{"formula": "Ba1 Cu2 S2", "sg": "Pnma", "xc": "DFT-r2SCAN", "volume [Å³ per atom]": 19.2, "lab value": "volume 19.67 Å³/atom (diffraction)"}
{"formula": "I1 O3 Rb1", "sg": "R3m", "xc": "DFT-HSE06", "calculated least direct gap [eV]": 3.78, "lab value": "band gap 4.0 eV (powder)"}
{"formula": "HfTiN2", "sg": "R-3m", "xc": "DFT-r2SCAN", "volume [Å³ per atom]": 10.6}
{"formula": "Ir1 Os2 Rh2", "sg": "R-3m", "xc": "DFT-r2SCAN", "shear modulus [GPa]": 200, "Young's modulus [GPa]": 505}
{"formula": "beta-TeI", "sg": "C2/m", "xc": "optB86b-vdW", "density [g/cm³]": 5.45, "energy above competing phases [meV/atom]": 8, "lab value": "density 5.56 g/cm³ (β, single crystal)"}
{"formula": "CuScSe2", "sg": "P3m1", "xc": "DFT-r2SCAN", "volume [Å³ per atom]": 20.9}
{"formula": "O4 W1 Zn1", "sg": "P3₁21", "xc": "DFT-HSE06", "calculated least direct gap [eV]": 6.48}
{"formula": "M-YTaO₄", "xc": "DFT-HSE06", "electronic permittivity": 4.07, "lowest optical vibration at Γ [cm⁻¹]": 117, "highest vibration at Γ, with the longitudinal shift [cm⁻¹]": 846}